| formula | symmetry | system | lab value | method | remark | result |
|---|---|---|---|---|---|---|
| hexagonal Sc3CoAl3Ge2 | P-62m | - | - | PBEsol+DMFT | - | maximum long-time d-shell magnetic moment in the paramagnetic phase 0.055 μB; instantaneous d-shell moment (maximum over sites) 1.373 μB; quasiparticle mass renormalisation 1.068 |
| tetragonal Na2SrMgBi2 | P-4m2 | - | - | r²SCAN | without LO-TO splitting | highest phonon wavenumber at q = 0 (without LO–TO splitting) 186 cm⁻¹ |
| tetragonal CaGa2SiN4 | I-42m | - | - | OFR2 | - | volume per atom 11.7 Å³ per atom |
| monoclinic Ta2CuPdAl2 | C2/m | - | - | WC | - | DOS within ~0.2 eV of EF 0.682 states/eV per atom |
| tetragonal elemental fluorine | I4/m | P = 2 GPa | - | HSE06+D3(BJ) | - | calculated lowest direct bandgap 6.712 eV |
| orthorhombic WNbSi | Pmmn | - | - | HSE06 | - | DOS within ~0.2 eV of EF 0.378 states/eV per atom |
| rhombohedral Na2RbRhCl6 | R3 | - | - | r²SCAN | without LO-TO splitting | highest phonon wavenumber at q = 0 (without LO–TO splitting) 308 cm⁻¹ |
| rhombohedral sodium lutetium sulfide | R-3m | (0001)-plane biaxial strain: +1.5% | unstrained NaLuS2 (R-3m): volume = 21.69 Å³/atom (300 K, diffraction) | r²SCAN | - | volume per atom 22.0 Å³ per atom |
| cubic Mn2CoGe | F-43m | (001)-plane biaxial strain: -1% | - | PET-OMat-S (machine-learned potential) | - | strain energy 1.819 meV per atom; ⟨σ∥⟩ (tension positive) -2.489 GPa |
| orthorhombic MoNb2TaC4 | Pmmm | - | - | GGA-PBEsol | without LO-TO splitting | highest phonon wavenumber at q = 0 (without LO–TO splitting) 665 cm⁻¹ |
| trigonal SrZnS2O8 | P-3m1 | - | - | HSE06+BSE | - | binding energy of the lowest zero-momentum exciton 1.045 eV; n at 589 nm including e–h interaction 1.687 |
| trigonal Pt3SeS5 | P3m1 | - | - | rVV10 | - | softest optical mode frequency at q = 0 (negative if unstable) 29.43 cm⁻¹ |
| monoclinic RbAgTl2BrCl3 | Pm | - | - | LAK | - | average electron effective mass 0.40 m₀ |
| cubic ordered Mg0.75Hg0.25Te | P-43m | - | - | r²SCAN | - | softest optical mode frequency at q = 0 (negative if unstable) 33.09 cm⁻¹ |
| monoclinic La3Pt6Cu2Au | C2/m | - | - | GGA-PBEsol | - | DOS within ~0.4 eV of EF 0.265 states/eV per atom; VRH shear modulus G 33.09 GPa; modulus of elasticity (Hill average) 91.94 GPa; highest Γ-point phonon frequency of the simulation cell 176.4 cm⁻¹; Poisson's ratio (Hill) 0.389; vL (polycrystal) 3.543 km/s |
| triclinic Bi5SbWO12 | P1 | (010)-plane biaxial strain: +1.5% | - | CHGNet 0.3.0 (machine-learned potential) | - | strain energy 1.638 meV per atom; ⟨σ∥⟩ (tension positive) 1.230 GPa |
| PdCuGa2 | Fm-3m | - | - | RPA@r²SCAN | - | ΔHf -0.34 eV atom⁻¹ |
| monoclinic V4C3 | C2/m | - | - | HSE06 | - | volume per atom 9.7 Å³ per atom |
| tetragonal calcium disulphide | I4/mcm | - | - | GGA-PBEsol | - | elastic stiffness c13 26.08 GPa; elastic stiffness c33 107.2 GPa; elastic stiffness c44 34.81 GPa; Poisson's ratio (Hill) 0.241; vL (polycrystal) 6.279 km/s; polycrystalline shear wave velocity 3.667 km/s |
| Ti3MoCu2 | P-3m1 | - | - | vdW-DF-cx | - | DOS within ~0.2 eV of EF 1.091 states/eV per atom |
| tetragonal MgPdZn2 | P4/mmm | - | - | SevenNet-0 (machine-learned potential) | - | ΔHf -0.42 eV atom⁻¹ |
| tetragonal Pt2Ag | I4/mmm | - | - | GGA-PBEsol | - | volume per atom 15.5 Å³ per atom |
| GeSi5 | P3m1 | - | - | HSE06 | - | calculated E_gap 1.13 eV |
| triclinic AsP3O4F4 | P1 | - | - | rVV10 | - | volume per atom 16.0 Å³ per atom |
| indium monoantimonide | - | [110] axis strained by +2%, remaining dimensions unchanged | unstrained InSb (zincblende, F-43m): band gap = 0.17 eV (300 K) | MVS | - | calculated E_gap 1.21 eV |
| hexagonal CsY2TlSe4 | P-6m2 | +1% [0001] uniaxial strain | - | r²SCAN | without LO-TO splitting | highest phonon wavenumber at q = 0 (without LO–TO splitting) 229 cm⁻¹ |
| BiGa3Te6 | R3m | on the lattice of BiSb3Te6 | - | rVV10 | - | softest optical mode frequency at q = 0 (negative if unstable) -59.10 cm⁻¹ |
| orthorhombic Sc3AlSi2 | Immm | shear strain of +2.25% between the [100] and [010] directions | - | HSE06 | - | calculated E_gap 0.00 eV |
| tetragonal Mg2ScPb | P4/mmm | - | - | HSE06 | without LO-TO splitting | highest phonon wavenumber at q = 0 (without LO–TO splitting) 256 cm⁻¹ |
| cubic strontium titanium trioxide | Pm-3m | shear strain of +1.12% between the [110] and [001] directions | - | PET-OMAD-S+D3(BJ) (machine-learned potential) | - | strain energy 0.518 meV per atom; tangential stress 1.283 GPa |
| rhombohedral ordered Sn0.375Si0.625 | R3m | - | - | MACE-MPA-0 (machine-learned potential) | without LO-TO splitting | highest phonon wavenumber at q = 0 (without LO–TO splitting) 401 cm⁻¹ |
| cubic NiPd2Zn | Fm-3m | - | - | GGA-PBEsol | - | DOS within ~0.2 eV of EF 1.054 states/eV per atom; mean carrier speed at the Fermi energy 1.872 10⁵ m/s; spin polarization near EF -59.57 %; VRH shear modulus G 48.04 GPa; modulus of elasticity (Hill average) 132.7 GPa; elastic stiffness c11 199.4 GPa |